compound & symmetry & system & functional & remark & result & experiment \\
\hline
tetragonal ZnGaSnSb$_3$ & I$\bar{4}$2d, No. 122 & - & r²SCAN+rVV10 & - & calculated least direct gap 0.28 eV & - \\
AuScO2 & R-3m & (01-12) surface & r²SCAN & - & surface energy 0.82 J/m² & - \\
Sc3Ga4 & Immm & - & r²SCAN+rVV10 & - & density 5.32 g/cm³; energy above competing phases 27 meV/atom; cohesive energy 4.19 eV/atom; states at Fermi level 0.47 per eV per atom & - \\
Ba4SnSb & I41/amd & (112) surface & r²SCAN & - & surface energy 0.35 J/m² & - \\
orthorhombic SrCaPb$_2$O$_6$ & Pmc2$_1$, No. 26 & - & r²SCAN & - & density 7.45 g/cm³; energy above competing phases 16 meV/atom; cohesive energy 4.59 eV/atom & - \\
triclinic CaHf$_{15}$O$_{31}$ & P1, No. 1 & - & r²SCAN & - & volume 11.9 Å³ per atom & - \\
Suzuki phase Na$_6$CdCl$_8$ & - & - & an optimally tuned hybrid (PBE-based) & - & tuned share of exact exchange at short range 46.9 %; spread of the Wannier function that it's tuned on 4.14 Å² & - \\
tetragonal Cu$_2$AlBS$_4$ & I$\bar{4}$, No. 82 & point defect V$_{\mathrm{S}}$ & r²SCAN, against HSE06's band edges & - & defect's donor level, below the conduction-band bottom 2.30 eV; defect's acceptor level, above the valence-band top 2.25 eV; defect's deepest level, from the nearer band edge 0.76 eV & - \\
trigonal Ca$_9$In$_3$O$_2$ & P$\bar{3}$m1, No. 164 & - & r²SCAN & - & density 3.40 g/cm³; energy above competing phases 24 meV/atom; cohesive energy 3.48 eV/atom; states at Fermi level 0.48 per eV per atom & - \\
YZr4N4 & I4/m & - & r²SCAN & - & density 6.71 g/cm³; energy above competing phases 37 meV/atom; cohesive energy 6.85 eV/atom; states at Fermi level 0.33 per eV per atom & - \\
ZrSnSi & C2/c & - & r²SCAN & - & density 6.65 g/cm³; energy above competing phases 296 meV/atom; cohesive energy 4.90 eV/atom; states at Fermi level 0.33 per eV per atom & - \\
MgSeO3 & R-3 & - & HSE06 & - & calculated band gap 5.61 eV & - \\
orthorhombic YAlGeO$_5$ & Pbam, No. 55 & - & HSE06 & - & calculated band gap 5.95 eV & - \\
α-calcium nitride & - & - & HSE06 & - & calculated least direct gap 2.12 eV & band gap = 1.55 eV (α, anti-bixbyite) \\
monoclinic Zn$_2$MoO$_4$(SO$_3$) & P2$_1$, No. 4 & temperature: 300 & r²SCAN & - & lattice thermal conductivity in its best direction at 300 K by the Boltzmann equation in r2SCAN 1.35 W/(m K); mean lattice thermal conductivity with one isotope of each element at 300 K by the Boltzmann equation in r2SCAN 1.22 W/(m K); share of the heat-carrying phonons' scattering that is by four-phonon collisions at 300 K by the Boltzmann equation in r2SCAN 18.5 %; free path beyond which half of the heat is carried at 300 K by the Boltzmann equation in r2SCAN 9.5 nm; lattice thermal conductivity along a at 300 K by the Boltzmann equation in r2SCAN 1.34 W/(m K); lattice thermal conductivity along b at 300 K by the Boltzmann equation in r2SCAN 1.14 W/(m K) & - \\
cubic Tm$_3$InO & Pm$\bar{3}$m, No. 221 & - & r²SCAN & - & phonon-limited resistivity at 300 K along the best direction in r2SCAN, with any correction for spin-orbit coupling 31.65 μΩ cm & - \\
LiNbO3-type MgTiO3 & R3c & - & r²SCAN & - & lattice thermal conductivity in its best direction at 300 K by the Boltzmann equation in r2SCAN 12.74 W/(m K) & - \\
tetragonal Ti$_4$Fe & I4/m, No. 87 & - & r²SCAN & - & magnetic moment 0.14 μB per atom & - \\
tetragonal yttrium orthovanadate & I4$_1$/amd, No. 141 & temperature: 300 & Boltzmann equation in r²SCAN & - & mean lattice thermal conductivity at 300 K by the Boltzmann equation in r2SCAN 9.27 W/(m K); lattice thermal conductivity in its worst direction at 300 K by the Boltzmann equation in r2SCAN 8.13 W/(m K); ratio of the best direction's lattice thermal conductivity to the worst's at 300 K by the Boltzmann equation in r2SCAN 1.42; mean width of the phonons, as a share of their frequency, at 300 K by the Boltzmann equation in r2SCAN 1.88 %; share of the lattice thermal conductivity that is tunnelling between modes at 300 K by the Boltzmann equation in r2SCAN 4.95 % & thermal conductivity = 12.1 W/(m K) (along c, 295 K, quasi-one-dimensional flash method) \\
tetragonal Sr$_2$MnRuO$_6$ & I4/m, No. 87 & double counting: fixed, bands: pbesol, kelvin: 600 & PBEsol+DMFT at 600 K with a fixed double counting, paramagnetic, with an assumed rate for phonons & - & paramagnet's resistivity at 600 K by DMFT 430 μΩ cm; paramagnet's Seebeck coefficient at 600 K by DMFT -19 μV/K & - \\
orthorhombic CdTi$_2$O$_5$ & Cmcm, No. 63 & - & r²SCAN & - & density 4.81 g/cm³; energy above competing phases 50 meV/atom; cohesive energy 5.87 eV/atom & - \\
HoAsO4 & I41/a & - & BSE on r²SCAN & - & linear dichroism of the O K edge 1.18 Mb; depth of the O K edge's first peak under the conduction band by the Bethe-Salpeter equation 2.2 eV & - \\
trigonal MgZn$_2$As$_2$ & P$\bar{3}$m1, No. 164 & - & HSE06 & - & magnetic moment 0.00 μB per atom & - \\
monoclinic BaCaCrF$_7$ (1 2 $\bar{1}$) & P2$_1$/c, No. 14 & - & r²SCAN+U & perhaps lowered by a distortion & surface energy 0.46 J/m² & - \\
Ca3Cu4Zn4 & Immm & (100) surface & r²SCAN & - & surface energy 0.86 J/m² & - \\
monoclinic Ga$_3$SiCN$_3$ & Pm, No. 6 & - & r²SCAN & - & electronic permittivity 5.60 & - \\
monoclinic YMoN$_3$ & C2/c, No. 15 & - & r²SCAN & - & calculated least direct gap 2.52 eV & - \\
Y3AlS6 & Cmc21 & (110) surface & r²SCAN & - & ionization energy 5.94 eV & - \\
orthorhombic magnesium manganese silicate & Imma, No. 74 & - & r²SCAN & - & formation energy -2.53 eV per atom & - \\
rhombohedral tin telluride & R3m, No. 160 & temperature: 300 & Boltzmann equation in PET-MAD, on a structure that the potential relaxed and DFT didn't & - & lattice thermal conductivity in its best direction at 300 K by the Boltzmann equation in a learned potential 2.09 W/(m K); lattice thermal conductivity in its worst direction at 300 K by the Boltzmann equation in a learned potential 1.94 W/(m K); ratio of the best direction's lattice thermal conductivity to the worst's at 300 K by the Boltzmann equation in a learned potential 1.07; mean lattice thermal conductivity with one isotope of each element at 300 K by the Boltzmann equation in a learned potential 2.06 W/(m K); share of the lattice thermal conductivity that is tunnelling between modes at 300 K by the Boltzmann equation in a learned potential 7.00 %; share of the heat-carrying phonons' scattering that is by four-phonon collisions at 300 K by the Boltzmann equation in a learned potential 34.0 % & - \\
hexagonal SmAuSn & P6$_3$mc, No. 186 & - & r²SCAN & - & transmittance of daylight through a film 10 nm thick 14 %; plasmonic quality −ε1/ε2 at 633 nm 0.00; reflectance at 633 nm 57 %; contrast of the reflectance between polarisations at 633 nm 1 points & - \\
monoclinic copper germanate & P2$_1$/c, No. 14 & - & r²SCAN+U & - & lowest optical vibration at Γ 93 cm⁻¹ & - \\